First-principles data

TM gives the gallium tin telluride Ga2SnTe4 in C2/m (lattice parameters set to Ga2GeTe4 values) a density of states within about 0.2 eV of the Fermi level of 0.332 states/eV per atom.
DFT (r2SCAN) gives Mg3Zn3S2Se4 in Cm (under uniaxial strain of +1% in the [010] direction) a volume of 23.4 Å³ per atom.
DFT-PBEsol predicts that KTlSSe in I2_12_12_1 (remark: without LO-TO splitting) has a highest zone-center phonon frequency of 288 cm⁻¹.
TPSS predicts that CrB-type YSi has a density of states within about 0.2 eV of the Fermi level of 0.524 states/eV per atom and a mean Fermi velocity of 4.442 10⁵ m/s.
When Cd0.75Hg0.25Te (alloy, F-43m) is measured, the optical gap is 1.03 eV (film, electrodeposited, annealed at 300 C, optical absorption). hybrid DFT (HSE06) predicts that ordered Cd0.75Hg0.25Te in R3m has a theoretical band gap of 0.92 eV.
BLYP gives ordered Mg0.5Cd0.5S in P-4m2 a theoretical band gap of 1.84 eV.
DFT (r2SCAN) gives Ti2ZrS4Se2 in P3m1 (+1% biaxial (0001) strain at constant perpendicular cell length) a theoretical band gap of 0.18 eV.
DFT (r2SCAN) gives Ba2Sc2AsP in Imma a volume of 33.1 Å³ per atom.
SevenNet-l3i5 (machine-learned potential) predicts that Cd2OS in P3m1 (at a pressure of 1.5 GPa) (remark: without LO-TO splitting) has a highest zone-center phonon frequency of 383 cm⁻¹.
PBEsol+SOC predicts that the Zr-Cr-Au compound ZrCrAu8 in P4/m has a density of states within about 0.2 eV of the Fermi level of 0.405 states/eV per atom, a largest spin moment on one atom of 3.504 μB and a largest orbital moment on one atom, in size of 0.039 μB.
hybrid DFT (HSE06) predicts that Ca4TeSI2 in P2/m (on the lattice of Ba4TeSI2) (remark: without LO-TO splitting) has a highest zone-center phonon frequency of 187 cm⁻¹.
MACE-MPA-0 (machine-learned potential) predicts that CdSnO3 in R3c has a formation energy of -1.56 eV per atom.
DFT (r2SCAN) predicts that PbSn2ZnSe2S2 in Cm has a hole mass (harmonic mean over directions) of 0.373 m_e, a highest zone-centre vibration of the computed cell of 265.3 cm⁻¹ and an energy of mixing from PbSn2ZnS4 and PbSn2ZnSe4 in the Cm structure of 6.983 meV/atom.
r²SCAN+D3(BJ) gives In2Al2SSe3 in Cm a hole mass (harmonic mean over directions) of 0.418 m_e and a highest zone-centre vibration of the computed cell of 387.6 cm⁻¹.
hybrid DFT (HSE06) gives the Nb-Cu-Zn compound NbCuZn in Cmcm a volume of 14.6 Å³ per atom.
PET-MAD-S 1.6 (machine-learned potential) gives LaZrSbO6 in P312 (remark: without LO-TO splitting) a highest zone-center phonon frequency of 649 cm⁻¹.
Experiment gives unstrained ZnS (8-layer polytype, P63mc) a volume of 19.71 Å³/atom (diffraction). DFT (r2SCAN) gives the zinc sulfide ZnS in P3m1 (under biaxial strain of +1% in the (11-20) plane) a volume of 19.8 Å³ per atom.
DFT (r2SCAN) predicts that PtGeSTe in C2/m has a lowest optical phonon at the zone centre (negative if imaginary) of 35.99 cm⁻¹.
DFT (r2SCAN) predicts that InAlPAs in P3m1 ([1-100]–[0001] shear strain: +1.5%) has a static dielectric constant of 11.3.
PBEsol+DMFT predicts that gamma′-Co4N (under biaxial strain of +0.8% in the (001) plane) has a largest lasting moment of a d shell in the paramagnet of 1.756 μB and a largest instantaneous moment of a d shell of 1.932 μB.
AM05 gives the gallium selenide Ga2Se5 in I4/m a mean electron effective mass of 0.21 electron masses.
DFT (LDA) gives Pb3HgSnS5 in R3m a volume of 23.2 Å³ per atom.
DFT-PBEsol predicts that Al2STe2 in I4_1md (remark: without LO-TO splitting) has a highest zone-center phonon frequency of 460 cm⁻¹.
Measurements on unstrained BaMnGe (P4/nmm) find a volume of 26.93 Å³/atom (diffraction). DFT-PBEsol gives BaMnGe in P4/nmm (-1% biaxial strain in the (100) plane) (remark: doubtful: this method may have relaxed the cell to another structure than the given one) a volume of 26.7 Å³ per atom.